Computed values

MgPbS2 (space group P3m1) was studied in PBEsol+U, where its calculated minimum direct energy gap equals 1.544 eV.

TiZrPb2O6 (space group I4mm) (biaxial ε_∥ = +0.75%, (001) plane) was studied in WC, where its calculated minimum direct energy gap equals 2.496 eV.

Within HSE06@PBE, RbAuC2N2 (space group R-3) (+1.6% biaxial strain in the (0001) plane) is found to have a calculated minimum direct energy gap of 4.356 eV.

SnSi3Ge4 (space group Amm2) (under 4 GPa pressure) was studied in PW91 (remark: doubtful: the gap is so narrow that the bands may be crossed or inverted), where its calculated minimum direct energy gap equals 0.145 eV.

HfZrO4 (space group P-4m2) (biaxial ε_∥ = +2%, (001) plane) was studied in HSE06@PBE, where its calculated minimum direct energy gap equals 5.997 eV.

CaAsTe3 (space group R-3) was studied in LDA, where its calculated minimum direct energy gap equals 0.776 eV.

BaMg2Bi2 (space group P-3m1) was studied in HSE06@PBE, where its calculated minimum direct energy gap equals 1.298 eV.

Within LDA, K4Cl3Br (space group Pmmm) is found to have a calculated minimum direct energy gap of 4.442 eV.

In2Al3As3Sb2 (space group Cm) was studied in HSE06@PBE, where its calculated minimum direct energy gap equals 1.292 eV.

Within PBEsol, Ga2InScO6 (space group R3) (biaxial ε_∥ = +2.25%, (0001) plane) is found to have a calculated minimum direct energy gap of 2.516 eV.

CaZrO3 (space group P3m1) (-2% biaxial strain in the (0001) plane) was studied in GLLB-SC, where its calculated minimum direct energy gap equals 6.474 eV.

Within HSE06@PBE, InGa3O6 (space group Cm) is found to have a calculated minimum direct energy gap of 3.500 eV. In the lab, In0.5Ga1.5O3 (alloy, monoclinic beta-Ga2O3 type (dominant), C2/m) shows a band gap of 4.55 eV (film).

Within PBE, Ti2PbSrO6 (space group Pmm2) is found to have a calculated minimum direct energy gap of 2.858 eV.

ZnO (space group F-43m) was studied in GW (G0W0@PBE), where its calculated minimum direct energy gap equals 1.812 eV. When it is measured, the band gap is 3.27 eV (zinc blende).

Within HSE06@PBE, GaAlO3 (space group R32) (-3.6% biaxial strain in the (10-10) plane) is found to have a calculated minimum direct energy gap of 5.806 eV. Measurements on GaAlO3 (alloy, R-3c) find a band gap of 6.45 eV (film, XPS energy-loss onset).

Within HSE06@PBE, ZnCa2N2 (space group I4/mmm) (biaxial ε_∥ = +1.6%, (001) plane) is found to have a calculated minimum direct energy gap of 2.070 eV. In the lab, unstrained ZnCa2N2 (crystalline ZnCa2N2, I4/mmm) shows a smallest direct gap of 1.9 eV (powder).